When cubic perovskite lanthanum titanium trioxide (under 4 GPa) is calculated with SCAN, the electronic DOS in a window of about ±0.2 eV centered on the Fermi energy is 0.398 states/eV per atom.
We ran r2SCAN meta-GGA on Au (Fm-3m) (-0.75% biaxial strain in the (111) plane) and found that its electronic DOS in a window of about ±0.2 eV centered on the Fermi energy is 0.271 states/eV per atom, its Fermi-surface average of vF is 14.22 10⁵ m/s and its mean in-plane stress σ∥ (positive = tensile) is -0.536 GPa.
When AlB2-type tantalum diboride (P6/mmm) (ε_[0001] = -0.5%, uniaxial) is calculated with TPSS, the electronic DOS in a window of about ±0.2 eV centered on the Fermi energy is 0.334 states/eV per atom and the Fermi-surface average of vF is 8.764 10⁵ m/s.
We ran HSE06 hybrid DFT on Sn₃InNi₃ (Cm) (same cell size and shape as Ni₃PdSn₃) and found that its electronic DOS in a window of about ±0.2 eV centered on the Fermi energy is 0.311 states/eV per atom.
We ran mTASK on Sc₂YS₃ (P3̄m1) (ε_[112̄0] = -1%, uniaxial) and found that its electronic DOS in a window of about ±0.2 eV centered on the Fermi energy is 0.442 states/eV per atom.
When beta-thallium metal is calculated with DFT-LDA, the electronic DOS in a window of about ±0.2 eV centered on the Fermi energy is 0.423 states/eV per atom, the Fermi-surface average of vF is 13.45 10⁵ m/s, the G_VRH is 7.76 GPa, the Hill-averaged Young's modulus is 21.98 GPa, the c11 is 48.41 GPa and the c12 is 41.71 GPa. When it is measured, the C11 is 43 GPa (at 523 K, by inelastic neutron scattering) and the C12 is 39 GPa (at 523 K, by inelastic neutron scattering). When Tl (P63/mmc) is measured, the shear modulus is 5.3 GPa (single crystal, Hill average of measured single-crystal constants) and the Young's modulus is 8.3 GPa.
We ran r2SCAN meta-GGA on AgRu₄MoNb₂ (P4/mmm) (-2% equibiaxial strain in (001)) and found that its electronic DOS in a window of about ±0.2 eV centered on the Fermi energy is 0.796 states/eV per atom, its ΔE vs. the undeformed cell is 3.406 meV/atom and its mean in-plane stress σ∥ (positive = tensile) is -1.755 GPa.
When Pt₂TiS₃Se₃ (P3m1) (-1.6% equibiaxial strain in (0001)) is calculated with SOGGA, the electronic DOS in a window of about ±0.2 eV centered on the Fermi energy is 0.125 states/eV per atom.